Y2Au (Pnma): calculated and measured properties

Volume. Calculations give 25.95 Å³/atom with r²SCAN+D3(BJ), 25.43 Å³/atom with PBEsol, 25.38 Å³/atom with PET-OMAD-S (machine-learned potential), 25.84 Å³/atom with rev-vdW-DF2 and 26.43 Å³/atom with r2SCAN. Measurements give 26.05 Å³/atom (293 K, diffraction).